| compound | space group | system | experiment | method | computed band gap [eV] |
|---|---|---|---|---|---|
| MnFe₂Co | P2/m | - | - | DFT (LDA) | 0.00 |
| sodium tetrachloroindate | R3̄m | P = 3 GPa | - | PBE+D3(BJ) | 1.88 |
| YNiC₂ | Amm2 | - | - | DFT-r2SCAN | 0.00 |
| Ba3Hf2SnO9 | P4/mmm | - | - | DFT-PBEsol | 2.74 |
| KZnLuH₆ | P3m1 | - | - | HSE06@PBE | 2.03 |
| ZrPbS | P4/nmm | - | - | DFT-PBEsol | 0.00 |
| WTi₃O₈ | C2/m | (001) in-plane biaxial strain of -1% | - | DFT (LDA) | 0.00 |
| FeB-type YPt | - | -2.4% [001] uniaxial strain | - | DFT-r2SCAN | 0.00 |
| SnGeSe2 | Pmc21 | +0.75% biaxial strain in the (001) plane | - | DFT (LDA) | 0.57 |
| trigonal barium disilicide | P3̄m1 | (0001) in-plane biaxial strain of -3% | unstrained BaSi2 (Pnma): band gap = 1.3 eV | DFT-r2SCAN | 0.00 |
| magnesium titanate | R3̄ | at the lattice parameters of MgSnO₃ | unstrained MgTiO3 (geikielite, R-3): band gap = 3.7 eV | GLLB-SC | 5.72 |
| Al₆PN₅ | P31m | - | - | PBE0 | 5.10 |
| Hg₂BiCl | R3m | - | - | DFT-r2SCAN | 0.00 |
| HfZr₂NbO₈ | R3̄m | P = 5 GPa | - | r²SCAN+rVV10 | 0.00 |
| WSn₂S₆ | P3̄m1 | - | - | DFT (LDA) | 0.00 |
| HfSnS₄ | P2/m | (100) in-plane biaxial strain of -1.5% | - | DFT-HSE06 | 0.67 |
| NiAs-type PtSn | P63/mmc | -1% uniaxial strain along [11-20] | unstrained PtSn (B8_1, P63/mmc): band gap = 0 eV (a metal, no gap) | WC | 0.00 |
| MgSnP₂C₂ | Pmm2 | - | - | DFT-PBE | 0.00 |
| Sn₃Si₃C₄Ge₂ | P3m1 | +1% [11̄00] uniaxial strain | - | DFT-PBEsol | 0.00 |
| ScVAs₃I₃ | Pm | (001) in-plane biaxial strain of +2.4% | - | PBE+D3(BJ) | 0.00 |
| MoWS₂Te₂ | - | 2D slab | - | DFT-r2SCAN | 1.14 |
| InGa₂BN₄ | Cm | P = 20 GPa | - | DFT-PBEsol | 1.28 |
| Ga2BP3 | Imm2 | - | - | PBEsol+D3(BJ) | 0.69 |
| SnGeSe₄ | P1̄ | - | - | PBE+D3(BJ) | 0.00 |
| WMo₇N₈ | P3m1 | (0001) in-plane biaxial strain of -1.5% | - | DFT-PBE | 0.00 |
| MgZn2S2Se | P3m1 | - | - | DFT-PBE | 1.60 |
| wurtzite zinc telluride | - | - | ZnTe (P63mc): band gap = 2.3 eV (nanostructure, micro-photoluminescence of single nanowires at room temperature) | GW (G0W0@PBE) | 2.28 |
| GeSi₃C | R3m | (0001) in-plane biaxial strain of +1.2% | - | GFN1-xTB (tight binding) | 0.00 |
| W₃MoSe₈ | Pmm2 | (010) in-plane biaxial strain of +3% | - | GFN1-xTB (tight binding) | 0.89 |
| wurtzite AlN | P63mc | +3.6% shear strain between [0001] and [1-100] | unstrained AlN (2H, P63mc): band gap = 6.2 eV (direct) | GW (G0W0@LDA) | 5.63 |
| δ-gallium selenide | P6₃mc | - | GaSe (P63mc): band gap = 2.3 eV (film, 3 layers, 77 K, scanning tunnelling spectroscopy) | HSE06@PBE | 1.55 |
| RuPdSi₂ | P2₁ | at the lattice parameters of RuNiSi₂ | - | DFT (LDA) | 0.00 |